Sr<sub>3</sub>TaVO<sub>8</sub> in R3m
functional: r2SCAN+D3(BJ)-ATM
volume per atom: 14.8 Å^3/atom

Fe<sub>2</sub>Pd in Cmmm
functional: DFT-r2SCAN
remark: doubtful: it relaxed to a cell whose proportions differ from the given one's by over 8%
volume per atom: 13.3 Å^3/atom

TiNiSb in P4/nmm
functional: SevenNet-l3i5 (machine-learned potential)
volume per atom: 16.6 Å^3/atom
expt.: TiNiSb (F-43m): volume 16.87 Å³/atom (diffraction)

ordered Sc<sub>0.75</sub>Al<sub>0.25</sub>N in Pm-3m, at 2 GPa
functional: MACE-MPA-0 (machine-learned potential)
volume per atom: 10.8 Å^3/atom

Cu<sub>2</sub>SnSb<sub>2</sub> in R-3m
functional: PET-OMat-S (machine-learned potential)
volume per atom: 21.6 Å^3/atom

ordered Rb<sub>0.5</sub>Li<sub>0.5</sub>HCl<sub>2</sub> in I422
functional: DFT-PBEsol
volume per atom: 21.9 Å^3/atom

SrCaNI in P-3m1, -1.5% biaxial strain in the (0001) plane
functional: r2SCAN+SOC
volume per atom: 24.3 Å^3/atom

ordered Zn<sub>0.75</sub>Hg<sub>0.25</sub>S<sub>0.5</sub>Se<sub>0.5</sub> in C2
functional: DFT-r2SCAN
volume per atom: 22.6 Å^3/atom

Sc<sub>2</sub>Ge<sub>2</sub>Se<sub>7</sub> in C2/m
functional: MACE-MPA-0 (machine-learned potential)
volume per atom: 28.4 Å^3/atom

Nb2MoPt in Fm-3m
functional: DFT (LDA)
volume per atom: 16.0 Å^3/atom

Ti<sub>3</sub>VC<sub>2</sub>Ga<sub>2</sub> in P3m1
functional: r2SCAN+rVV10
volume per atom: 13.0 Å^3/atom

Sn2CN4 in Aea2, +2.4% uniaxial strain along [001]
functional: DFT-PBEsol
volume per atom: 19.4 Å^3/atom